{"formula": "shandite-type Co3Sn2S2", "xc": "HSE06+D3", "volume [Å³ per atom]": 15, "observed": "volume = 15.54 Å³/atom (diffraction)"}
{"formula": "BiVO2(SeO3)2", "sg": "P2_1/c", "case": "r2SCAN-optimized structure", "xc": "HSE06 hybrid DFT", "calculated Eg [eV]": 3.5}
{"formula": "Ba3GeS5", "sg": "Pnma", "case": "r2SCAN+rVV10 optimized structure", "xc": "HSE06 with spin-orbit coupling", "calculated min. direct gap [eV]": 3.27, "observed": "band gap = 3.0 eV (orthorhombic, single crystal)"}
{"formula": "Ba3Zr2S7", "sg": "P4_2/mnm", "xc": "optB86b-vdW", "unit cell dimension a [Å]": 7.088, "lattice parameter c [Å]": 25.247, "observed": "a = 7.071, c = 25.418 Å (n=2 Ruddlesden-Popper, tetragonal, single crystal, 100 K, single-crystal X-ray diffraction)"}
{"formula": "ScNi2", "sg": "Fd-3m", "xc": "rVV10", "unit cell dimension a [Å]": 6.934, "observed": "a = 6.906 Å (diffraction)"}
{"formula": "MgB4", "sg": "Pnma", "xc": "r²SCAN+D4", "unit cell dimension a [Å]": 5.457, "unit-cell parameter b [Å]": 4.368, "lattice parameter c [Å]": 7.385, "observed": "a = 5.464, b = 4.428, c = 7.472 Å (diffraction, on the paper's own axes)"}
{"formula": "SrMgF4", "sg": "P21", "xc": "revPBE+D3", "formation enthalpy [eV per atom]": -3.7}
{"formula": "Bi3(TeO6)(BO3)", "sg": "P6_3", "xc": "r²SCAN+D3", "volume [Å³ per atom]": 14, "observed": "volume = 13.97 Å³/atom (293 K, diffraction)"}
{"formula": "CaCu5-type LaNi5", "xc": "DFT (PBE)", "local spin moment on Ni [Bohr magnetons]": 0.37}
{"formula": "CsCl-type YIr", "xc": "r²SCAN+D4", "volume [Å³ per atom]": 20, "observed": "volume = 19.65 Å³/atom (diffraction)"}
{"formula": "Gd4GaSbS9", "sg": "Aea2", "xc": "revPBE+D3", "unit cell dimension a [Å]": 13.436, "unit-cell parameter b [Å]": 13.710, "lattice parameter c [Å]": 13.820, "observed": "a = 13.573, b = 13.896, c = 14.098 Å (293 K, diffraction, on the paper's own axes)"}
{"formula": "spinel ZnCr2O4", "xc": "HSE06+D3", "local spin moment on Cr [Bohr magnetons]": 2.44}